Computed values

crystal; space group; functional; volume per atom [Å3/atom]; experiment
Y2MoO6; C2/c; r2SCAN; 12.8; volume 12.70 Å³/atom (diffraction)
SnSc3B; Pm-3m, cubic; PBEsol; 19.5; volume 19.10 Å³/atom (diffraction)
Pd6Te; R-3m, rhombohedral; r2SCAN; 15.9; -
La5SbTe4; I4/mmm, tetragonal; r2SCAN+rVV10; 33.9; -